CrRb3Te4 in I-43m, cubic / N12 / atomic volume: 41 Å³ per atom
Ti2ZrBa3O9 in Amm2, orthorhombic / PBEsol / atomic volume: 13 Å³ per atom
C2H8MnN2O4Te2 in P21/c, monoclinic, at 8 gigapascals / rVV10 / atomic volume: 11 Å³ per atom
AlWO4 in C2/m, monoclinic, (100)-plane biaxial strain: +1% / HSE06 / atomic volume: 10 Å³ per atom [experiment: unstrained AlWO4 (C2/m): volume = 9.78 Å³/atom (diffraction)]
YIn2Ga6 in P6/mmm / PBEsol / atomic volume: 20 Å³ per atom
Ga4As3Bi in P-43m / LDA / atomic volume: 24 Å³ per atom
SnCdPbSe3 in P3m1, trigonal / PET-OMAD-S (machine-learned potential) / atomic volume: 26 Å³ per atom
Sr3Al3Ge2NbO14 in P321 / HSE06 / atomic volume: 13 Å³ per atom
RuGa2 in P4/mmm / r²SCAN / atomic volume: 17 Å³ per atom
Al3InBAs5 in R3m, rhombohedral / PBEsol / atomic volume: 22 Å³ per atom
LiAgGaBO4 in I-4 / PBEsol / atomic volume: 10 Å³ per atom
GaAu4Ca2Ge3 in P-4m2, tetragonal / AM05 / atomic volume: 20 Å³ per atom